DFT results

PBEsol predicts that HfGe4SiN8 [R3m] ((10-10) plane strained biaxially by -0.8%) has a calculated minimum vertical band gap of 1.984 eV. PBEsol predicts that MoSiC2 [P3m1] (+1.5% biaxial strain in the (0001) plane) has a density of electronic states g(E) within roughly 0.2 eV on either side of the Fermi level of 0.438 states/eV per atom. PET-MAD-S 1.6 (machine-learned potential) predicts that Pb2SiC2 [R3m] (remark: doubtful: it relaxed to a cell whose proportions differ from the given one's by over 8%) has a lowest Γ-point phonon frequency excluding acoustic modes (imaginary reported as negative) of -379.2 cm^-1. MACE-MPA-0 (machine-learned potential) gives Li4SbNbO6 [C2] a volume of 11 Å^3/atom. PBE predicts that Si4Ge3 [C2/m] has a density of electronic states g(E) within roughly 0.2 eV on either side of the Fermi level of 0.339 states/eV per atom. PBEsol predicts that CoRh2 [Fm-3m] has a mean Fermi velocity ⟨vF⟩ of 2.197 10⁵ m/s, a spin polarisation near the Fermi level of 5.45 % and a maximum local spin moment of 1.873 Bohr magnetons. rev-vdW-DF2 gives Hf2VNbSi4 [Pmmm] a volume of 16 Å^3/atom. PBEsol predicts that RuCoNiAl6 [P3m1] has a theoretical density of 4.556 g cm⁻³, an average nearest-neighbor distance ⟨dNN⟩ of 2.439 Å, a unit cell dimension a of 4.028 Å, a c-axis lattice parameter of 9.871 Å and an average distance from the Al site to its first coordination shell of 2.681 Å. rev-vdW-DF2 predicts that NbTaS2Se2 [P3m1] has a volume of 21 Å^3/atom. LDA gives Pb2SiC [P-6m2] a formation energy per atom of 1.7 eV atom⁻¹. PBEsol gives Ru2Ni [Fm-3m] (remark: without LO-TO splitting) a highest Γ-point phonon frequency of 284 cm^-1. r2SCAN gives CrFe2 [Fmmm] a total magnetic moment per atom of 0.0 Bohr magnetons per atom. PBEsol predicts that scandia [R-3c] (at a pressure of 2 GPa) (remark: without LO-TO splitting) has a highest Γ-point phonon frequency of 647 cm^-1. In experiments on Sc2O3 (Ia-3) at ambient pressure, the highest zone-centre phonon is 669 cm⁻¹ (powder, Raman). PW91 gives HfPtSi [Pnma] a calculated energy gap of 0.0 eV. PBEsol gives half-Heusler HoPtBi (remark: doubtful: the average over energy may be far from the value at the Fermi level itself, and can even change the other way) a density of electronic states g(E) within roughly 0.4 eV on either side of the Fermi level of 1.641 states/eV per atom. MACE-MPA-0 (machine-learned potential) predicts that PbMgSSe [Amm2] (remark: doubtful: it includes the strain energy of another functional's geometry) has a formation energy per atom of -0.7 eV atom⁻¹.